First-principles data

| Crystal | Space group | Case | measured | Theory | V/N [Å^3/atom] |
|---|---|---|---|---|---|
| ScGa2N3 | P3m1 | - | - | DFT (r2SCAN) | 12.4 |
| Pd2GaSb | Pmn21 | - | - | DFT-PBEsol | 17.4 |
| zircon-type samarium orthovanadate | - | - | volume 13.89 Å³/atom (diffraction) | PBE+U | 14.5 |
| ordered SrTi0.5Zr0.5O3 | #123 | under 6 GPa | - | rigid-ion Morse (force field) | 12.8 |
| Cd3SeTe2 | P-3m1 | - | - | revTPSS | 26.0 |
| Sn2GePb | P-4m2 | - | - | DFT-PBEsol | 33.1 |
| SnTiTe4 | #164 | under 3 GPa | - | rev-vdW-DF2 | 27.4 |
| Nd3Ni2Ga9 | #71 | - | - | DFT-PBE | 18.8 |
| In2Ga2P3As | R3m | - | - | DFT (LDA) | 23.1 |
| rammelsbergite (nickel diarsenide) | #58 | - | volume 16.29 Å³/atom (diffraction) | revPBE | 17.4 |
| Pb2HfNbO6 | P4/mmm | -1% uniaxial strain along [001] | - | MACE-MPA-0 (machine-learned potential) | 14.1 |
| Si2GeO6 | #21 | under 2.5 GPa | - | PBEsol+D3(BJ) | 14.1 |
| antifluorite diberyllium carbide | - | +1.6% isotropic strain within the (110) plane | unstrained Be2C (Fm-3m): volume 6.77 Å³/atom (diffraction) | SevenNet-l3i5 (machine-learned potential) | 6.9 |
| Rh (elemental rhodium) | #225 | - | volume 13.75 Å³/atom (diffraction) | DFT-PBE | 14.0 |
| HgSnN2 | #160 | uniaxially strained by +2.4% along [11-20] | - | DFT-PBEsol | 16.3 |
| SnGe4Si7 | #8 | uniaxially strained by +0.75% along [010] | - | DFT-PBE | 22.7 |
| TiAl2 | #65 | +1.5% isotropic strain within the (001) plane | unstrained TiAl2 (Cmmm): volume 16.09 Å³/atom (diffraction) | DFT-PBEsol | 15.9 |
| Mn3Zn2Tl | #123 | - | - | PET-OMat-S (machine-learned potential) | 15.8 |
| CoNiO2 | #166 | - | - | PBE+U | 9.5 |
| ordered CsPbBr1.5I1.5 | #47 | - | - | DFT-PBEsol | 44.7 |
| Zr5CuPb3 | #193 | +0.5% isotropic strain within the (0001) plane | - | DFT-PBE | 22.3 |
| BaPbV2O6 | #187 | - | - | PET-OMat-S (machine-learned potential) | 14.0 |
| RuCoNiSi6 | #156 | +1.5% isotropic strain within the (10-10) plane | - | PET-OMat-S (machine-learned potential) | 13.9 |
| InAlO3 | #194 | +1% isotropic strain within the (0001) plane | - | DFT-PBEsol | 11.1 |
| 2H-tungsten(IV) selenide | - | -2% isotropic strain within the (0001) plane | unstrained WSe2 (P63/mmc): volume 20.15 Å³/atom (diffraction) | rev-vdW-DF2 | 20.3 |
| ordered W0.5Mo0.5S3 | #123 | under 4 GPa | - | DFT-PBEsol | 24.0 |
| Sc2Zn2CP2 | #187 | - | - | PET-MAD-S 1.6 (machine-learned potential) | 16.9 |
| ScNbAs2 | P-6m2 | at 7.5 GPa | - | PET-OMat-S (machine-learned potential) | 18.2 |
| C14 HfAl2 | P63/mmc | +1.6% biaxial strain in the (0001) plane | - | DFT-PBEsol | 17.3 |
| ScZnTlC2 | #115 | - | - | DFT-PBE | 17.1 |
| AlB5N5P | #156 | - | - | GFN1-xTB (tight binding) | 9.8 |
| ordered Ga0.6Al0.4As0.2Sb0.8 | #8 | -2% isotropic strain within the (001) plane | - | DFT-PBEsol | 26.9 |